Computed values

W6Mo in Fmmm, +1% biaxial strain in the (010) plane by PBEsol -> density of states within about 0.2 eV of the Fermi level 0.501 states/eV per atom, energy relative to the unstrained cell 5.064 meV/atom, mean in-plane stress, positive in tension 5.179 GPa
MnAg3I6O18 in P-1 by r2SCAN -> net magnetic moment 0.14 μB/atom
AlB2-type tantalum diboride in P6/mmm by LAK -> lowest optical phonon at the zone centre (negative if imaginary) 402.4 cm⁻¹
Nb2SrBaO6 in P4/mmm, external pressure of 10 GPa by r2SCAN -> change in volume -4.706 %
SiSb in P63/mmc by PBEsol -> density 4.750 g/cm³, mean distance to the nearest neighbour 2.705 Å, lattice constant a 4.686 Å, lattice constant c 5.511 Å, shortest distance from Si to another atom 2.705 Å
SnMg14Li in Amm2 by PET-OMat-S (machine-learned potential) -> formation energy -0.05 eV/atom
zinc-blende GaN in F-43m by PET-OMAD-S (machine-learned potential) -> energy relative to the wurtzite structure 4.09 meV/atom
TiCr2S4 in C2/m, uniaxial [001] strain of -1% by PBEsol -> density of states within about 0.2 eV of the Fermi level 0.517 states/eV per atom, spin polarisation near the Fermi level 26.59 %, largest spin moment on one atom 2.393 μB, energy relative to the unstrained cell 0.596 meV/atom, uniaxial stress, positive in tension -1.216 GPa
AgInCuSn in Pmn21 by WC -> density of states within about 0.2 eV of the Fermi level 0.359 states/eV per atom
CsNiCl3 (cesium nickel chloride) in P63/mmc, uniaxial [0001] strain of -1.2% by PBEsol+U -> largest spin moment on one atom 1.696 μB, energy relative to the unstrained cell 0.819 meV/atom, uniaxial stress, positive in tension -0.705 GPa; vs measured: unstrained CsNiCl3 (P63/mmc): ordered moment = 1.05 μB (for Ni, extrapolated to 0 K)
LuF3 in P-3m1, +2.4% biaxial strain in the (0001) plane by PBE (remark: doubtful) -> static dielectric constant 16.8; vs measured: unstrained LuF3 (Pnma): static permittivity = 9.093 (along a, 295 K, polarized infrared reflectance)
GeSc2SeTe3, 2D form by WC -> computed band gap 0.00 eV
AsSb3 in Cm, biaxially strained by +1% in the (100) plane by r2SCAN -> computed band gap 0.00 eV
h-scandium nitride in P63/mmc by r2SCAN -> volume 13.4 Å³/atom; vs measured: ScN (Fm-3m): volume = 10.94 Å³/atom (diffraction)
MnCo2Ge in Fm-3m by PBEsol -> spin polarisation near the Fermi level 96.83 %, Drude plasma energy (mean over directions) 4.619 eV, resistivity times mean free path, ρλ (mean over directions) 12.92 10⁻¹⁶ Ω m²
In3P2As in Imm2 by PET-OMat-S (machine-learned potential) -> volume 27.5 Å³/atom
CoFe4 in Fmmm by PBEsol -> density of states within about 0.2 eV of the Fermi level 1.001 states/eV per atom, spin polarisation near the Fermi level 7.84 %, largest spin moment on one atom 2.379 μB
Nb3V3SnGe in Pmm2 by PBE -> formation energy -0.16 eV/atom
PbSi5C4Ge2 in Pmm2 by PET-OMat-S (machine-learned potential) -> volume 14.9 Å³/atom
AlBaBO3F2 in P-62c, uniaxial [0001] strain of -1.5% by r2SCAN -> lattice constant a 4.901 Å, lattice constant c 9.206 Å, density 4.529 g/cm³, mean distance to the nearest neighbour 1.728 Å, shortest distance from O to its first shell of neighbours 1.375 Å, longest distance from O to its first shell of neighbours 1.375 Å; vs measured: unstrained AlBaBO3F2 (P-62c): a = 4.888, c = 9.403 Å (single crystal, 296 K, single-crystal X-ray diffraction)
NiFe4 in C2/m, biaxially strained by -1.5% in the (100) plane by PBE -> lattice constant a 8.438 Å, lattice constant b 2.434 Å, lattice constant c 6.165 Å, density 8.220 g/cm³, mean distance to the nearest neighbour 2.431 Å, shortest distance from Fe to its first shell of neighbours 2.426 Å
Al2InN3 in P3m1 by PBE0 -> computed smallest direct gap 2.920 eV
Al2LaYO6 in P-3m1 by PBEsol -> volume 12.5 Å³/atom
LuBr2 in Fm-3m by PBE -> volume 27.4 Å³/atom